Simulation summary

| formula | symmetry | system | functional | remark | calculated band gap [eV] | measured |
|---|---|---|---|---|---|---|
| Cs15Ca16AuI16Br32 | Cm | - | r2SCAN0 | - | 5.65 | - |
| Cs2AgUBr6 | I4/m | - | hybrid DFT (HSE06) | - | 2.58 | - |
| SnTe4 | I41/a | - | hybrid DFT (HSE06) | - | 0.00 | - |
| TlLaMo2O8 | I-4 | - | hybrid DFT (HSE06) | - | 3.04 | - |
| orthorhombic perovskite PrTiO3 | - | - | hybrid DFT (HSE06) | 4f levels left out | 1.85 | - |
| TlInCl2 | Amm2 | - | hybrid DFT (HSE06) | - | 2.05 | - |
| Ag2S | Pn-3m | - | hybrid DFT (HSE06) | - | 2.73 | Ag2S (P21/c): band gap 1.0 eV (300 K) |
| Na3CuAl4O8 | P1 | - | hybrid DFT (HSE06) | - | 2.93 | - |
| α-VO(SO4) | P4/n | - | r2SCAN+U+rVV10 | - | 1.77 | - |
| ZnAl2O4 spinel | - | - | hybrid DFT (HSE06) | - | 6.04 | - |
| BaCu3Ni4(P2O7)4 | P2 | - | r2SCAN+U | - | 1.69 | - |
| ThMo2O8 | I4/m | - | hybrid DFT (HSE06) | - | 5.00 | - |
| Cd2NF | I41/amd | - | hybrid DFT (HSE06) | - | 0.00 | Cd2NF (alloy, Fm-3m): optical gap 2.48 eV (298 K, UV-vis diffuse reflectance) |
| Cd2GaAlAs2S2 | P21 | start: HSE06 | G0W0 from HSE06 with spin-orbit coupling | - | 2.36 | - |
| HfS | Fm-3m | - | DFT (r2SCAN) | - | 0.00 | - |
| BSe | P63/mmc | - | hybrid DFT (HSE06) | - | 2.38 | - |
| Mn3VN4 | Pm-3m | - | hybrid DFT (HSE06) | - | 0.00 | - |
| Cs2InO2 | Ibam | - | r2SCAN+rVV10 | - | 0.00 | - |
| TaN2H | R3m | - | hybrid DFT (HSE06) | - | 2.89 | - |
| CsSc4FeOsTe2 | P4/mmm | - | DFT (r2SCAN) | - | 0.00 | - |
| LiMgCd3InO6 | Fdd2 | - | hybrid DFT (HSE06) | - | 1.83 | - |
| Ca7Sc2O10 | Cmcm | - | hybrid DFT (HSE06) | - | 4.99 | - |
| LiTaB3 | R-3m | - | DFT (r2SCAN) | - | 0.00 | - |
| La8Gd8Al16O47 | Pm | - | hybrid DFT (HSE06) | - | 2.41 | - |
| BiGe7O15F | P1 | NSP calculation | hybrid DFT (HSE06) | - | 4.71 | - |
| RbAc6P5Te2 | P63/mmc | - | hybrid DFT (HSE06) | - | 0.78 | - |
| Pb2O3 | R-3 | - | DD-r2SCANH with spin-orbit coupling | - | 3.07 | - |
| RhPdCu2Sn8Sb4 | I4/mmm | - | DFT (r2SCAN) | - | 0.00 | - |
| Pb15NiS32 | C2 | - | hybrid DFT (HSE06) | - | 0.79 | - |
| K3Bi2SbSe6 | C2/m | - | DD-r2SCANH with spin-orbit coupling | - | 1.23 | - |
| Sb4TeSe5 | P21/c | - | hybrid DFT (HSE06) | - | 1.16 | - |
| La2Si3 | Imm2 | - | DFT (r2SCAN) | - | 0.00 | - |